How well do first-principles methods describe K2In2Sb3 (P21/c)?

Volume: lab: 34.58 Å³/atom (diffraction) | calculated: r2SCAN+rVV10 34.67 Å³/atom